crystal	space group	case	method	calculated minimum direct band gap [eV]	experiment
cubic CdKF$_{3}$	-	-	GW (G0W0@PBE)	7.918	-
Ti$_{2}$La$_{3}$N$_{3}$O$_{4}$	No. 119	-4.5% (001) biaxial strain	PBE0	3.062	-
In$_{2}$GeSiO$_{7}$	No. 8	uniaxially strained by -1% along [010]	HSE06@PBE	4.299	-
ordered MoSe$_{1.5}$Te$_{0.5}$	No. 156	uniaxially strained by +1.2% along [11$\bar{2}$0]	LDA	1.062	MoSe1.5Te0.5 (alloy, P63/mmc): optical gap 1.42 eV (1 layer, photoluminescence peak)